Computed values

| Crystal | Method | Lattice constant a [Å] | experiment |
|---|---|---|---|
| rocksalt KF | rVV10 | 5.312 | a = 5.34 Å (298 K) |